Formula & Space group & Case & Theory & Remark & Result & lab value \\
\hline
alpha-quartz GeO2 & P3221 & (0001) surface, 5.7 Å film & DFT (PBE) & - & surface energy γ 1.5 J/m^2 & - \\
TiGeSi & F222 & (110) slab, 6.4 Å thin film & DFT (PBE) & - & density of electronic states g(E) within roughly 0.2 eV on either side of the Fermi level 0.511 states/eV per atom & - \\
cubic CdTe & - & (110) slab, 16.1 Å thin film & PBE0@PBE & - & VBM depth below vacuum 6.0 eV & ionisation energy 5.8 eV ((110) face) \\
intermetallic NiAl$_5$ & P2/m & (001) slab, 19.4 Å thin film & DFT-LDA & doubtful: it includes the strain energy of another functional's geometry & surface energy γ 0.9 J/m^2 & - \\